Calculated properties

Formula & Symmetry & Case & Theory & Remark & Result & measured \\
\hline
NiAs-type niobium(II) sulfide & - & - & PBEsol & - & density of states within about 0.4 eV of the Fermi level 0.601 states/eV per atom & - \\
MgZrZn & P4/nmm & - & PBEsol & - & lowest optical phonon at the zone centre (negative if imaginary) 69.58 cm⁻¹; resistivity from phonons at 300 K (in the basal plane) 20.79 μΩ cm; resistivity from phonons at 300 K (along c) 59.60 μΩ cm; electron-phonon coupling constant λ 0.497; electrons' mean free path at 300 K 7.296 nm & - \\
LiZr5 & P4/mmm, #123 & - & HSE06 & doubtful: it includes the strain energy of another functional's geometry & energy of formation 0.13 eV per atom & - \\
1T-palladium diselenide & P-3m1, #164 & [0001], [1-100] shear strain component = +2.25% & HSE06 & - & computed band gap 0.00 eV & PdSe2 (orthorhombic, Pbca): band gap = 0.4 eV (polycrystal, thermal gap, p-type) \\
Au2Ba3Br2O4Sr & Cm, #8 & - & r2SCAN & - & energy of formation -2.24 eV per atom & - \\
CdSe3Te2Zn4 & Imm2, #44 & - & LDA & - & mean electron mass 0.07 electron masses & - \\
Mg4S2Se2TeZn & Cm, #8 & - & r2SCAN & - & static permittivity 7.4 & - \\
C2Hf & P6/mmm, #191 & - & r2SCAN+SOC & - & energy of formation 0.78 eV per atom & - \\
B5N2P2As & R3m & - & TM & doubtful: the gap is so narrow that the bands may be inverted & mean electron mass 0.43 electron masses & - \\
MoO8V2 & Cmm2, #35 & - & r2SCAN & - & volume 13.1 Å³ per atom & volume = 13.18 Å³/atom (diffraction) \\
Co2IrNi & F222, #22 & - & HISS & doubtful: the cell isn't fully relaxed & net moment 1.61 μB per atom & - \\
BN & Fmm2 & +1.5% shear strain between [100] and [010] & r2SCAN+rVV10 & - & computed smallest direct gap 5.128 eV & BN (hexagonal (h-BN), P63/mmc): smallest direct gap = 6.4 eV (film, 300 K, photocurrent spectroscopy) \\
AuW & Cmme, #67 & - & HSE06 & without LO-TO splitting & top optical phonon 181 cm⁻¹ & - \\
Ta3MoO6 & R3 & - & PBEsol & without LO-TO splitting & top optical phonon 607 cm⁻¹ & - \\
AgPdSc2 & Fm-3m, #225 & - & TPSS & - & energy of formation -0.55 eV per atom & - \\
wurtzite indium mononitride & P63mc, #186 & [11-20] axis strained uniaxially by -0.8% & HSE06 & - & volume 15.4 Å³ per atom & unstrained InN (P63mc): volume = 15.39 Å³/atom (diffraction) \\